Q: What does DFT-PBEsol give for C40 NbSi₂?
A: The formation energy is -0.67 eV/atom.
When it is measured, the formation enthalpy is -138 kJ/mol (298 K).

Task: estimate the MACE-MPA-0 (machine-learned potential) result for an atomically thin sheet of ordered Sn₀.₅Si₀.₂₅Ge₀.₂₅Se₁.₅S₀.₅.
Answer: formation energy -0.29 eV/atom

Q: What does MACE-MPA-0 (machine-learned potential) give for Ni3AgCu2Sn2 (Cmmm)?
A: The formation energy is -0.06 eV/atom.

Q: What does DFT (LDA) give for cubic KBH4 (F-43m)?
A: The formation energy is -0.52 eV/atom.
Experimentally, it has a formation enthalpy of -227 kJ/mol (cubic, 298 K).

Q: What does DFT-PBEsol give for ordered In₀.₄Sc₀.₆N (No. 12)?
A: The formation energy is -1.16 eV/atom.

Q: What does DFT (LDA) give for Ti₂CN (No. 166)?
A: The formation energy is -1.59 eV/atom.

Q: What does PBE+D3(BJ) give for HfSnSeS₃ (No. 12)?
A: The formation energy is -1.00 eV/atom.

Q: What does DFT (LDA) give for TaPtS3Se (Pm)?
A: The formation energy is -0.79 eV/atom.

Q: What does DFT-PBEsol give for YGaSc₃InN₆ (No. 8)?
A: The formation energy is -1.30 eV/atom.

Q: What does DFT-PBEsol give for HfZrTiN₃ (No. 156)?
A: The formation energy is -1.93 eV/atom.

Q: What does DFT-r2SCAN give for NaAlSSe (No. 160) (remark: doubtful: it includes the strain energy of another functional's geometry)?
A: The formation energy is -1.26 eV/atom.

Q: What does PBE+D3 give for CuSiO₃ (No. 8) (remark: doubtful: it includes the strain energy of another functional's geometry)?
A: The formation energy is -1.65 eV/atom.

Q: What does DFT-PBEsol give for W3TiSi2C6 (P31m)?
A: The formation energy is 0.31 eV/atom.

Task: estimate the DFT-r2SCAN result for SiSn (Pmma).
Answer: formation energy 0.16 eV/atom

Task: estimate the MACE-MPA-0+D3(BJ) (machine-learned potential) result for orthorhombic CaCl2 (Pnnm).
Answer: formation energy -2.65 eV/atom
Experimentally, it has a formation enthalpy of -795.7 kJ/mol (298 K, experimental value from the JANAF tables).

Task: estimate the PBE+D3(BJ) result for 2H-SnS₂.
Answer: formation energy -0.53 eV/atom
In the lab, it shows a formation enthalpy of -154 kJ/mol (298 K).

Task: estimate the DFT-r2SCAN result for chalcopyrite ZnSiP2 (I-42d) (remark: doubtful: it includes the strain energy of another functional's geometry).
Answer: formation energy -0.39 eV/atom
As measured, ZnSiP2 (I-42d) has a formation enthalpy of -123.9 kJ/mol.

Q: What does vdW-DF-C09 give for an atomically thin sheet of NbWS₃Se (No. 12) (1-layer slab) (remark: doubtful: it includes the strain energy of another functional's geometry)?
A: The formation energy is -0.98 eV/atom.

Q: What does PET-MAD-S 1.6 (machine-learned potential) give for Hf3Si3N8 (Imm2)?
A: The formation energy is -1.28 eV/atom.

Task: estimate the DFT-PBE result for ordered Hf₀.₇₅Zr₀.₂₅N (No. 44) (remark: doubtful: it includes the strain energy of another functional's geometry).
Answer: formation energy -1.86 eV/atom

Task: estimate the DFT-PBEsol result for Cu₆GaSn (No. 187).
Answer: formation energy -0.05 eV/atom

Task: estimate the DFT-PBE result for Li3TlTe2Se (P4/mmm).
Answer: formation energy -0.55 eV/atom

Task: estimate the PET-OMat-S (machine-learned potential) result for chalcopyrite GaP₀.₅As₀.₅.
Answer: formation energy -0.37 eV/atom

Q: What does DFT-PBE give for Hf₄AgZnGa₆ (No. 12) (remark: doubtful: it includes the strain energy of another functional's geometry)?
A: The formation energy is -0.32 eV/atom.

Task: estimate the DFT-PBE result for PtCdSb3 (I4mm) (remark: doubtful: it includes the strain energy of another functional's geometry).
Answer: formation energy 0.07 eV/atom

Q: What does SevenNet-0 (machine-learned potential) give for chalcopyrite AgInTe₂?
A: The formation energy is -0.31 eV/atom.
When it is measured, the formation enthalpy is -115.1 kJ/mol (powder, 298 K, solid-state EMF at 420-489 K).

Task: estimate the DFT-PBE result for LaCuAl₃ (No. 107).
Answer: formation energy -0.49 eV/atom

Task: estimate the DFT (LDA) result for W₂MoReS₈ (No. 25) (remark: doubtful: it includes the strain energy of another functional's geometry).
Answer: formation energy -0.91 eV/atom

Q: What does PET-OMAD-S (machine-learned potential) give for Si5CGe4 (I-4m2)?
A: The formation energy is 0.18 eV/atom.

Q: What does DFT-PBE give for ordered AlAs₀.₅Sb₀.₅ (No. 160)?
A: The formation energy is -0.29 eV/atom.

Task: estimate the DFT-PBEsol result for Cs₂PdF₆ (No. 225).
Answer: formation energy -2.15 eV/atom

Q: What does PET-OMAD-S (machine-learned potential) give for ordered In₀.₈Ga₀.₂Sb₀.₈P₀.₂ (No. 44)?
A: The formation energy is -0.08 eV/atom.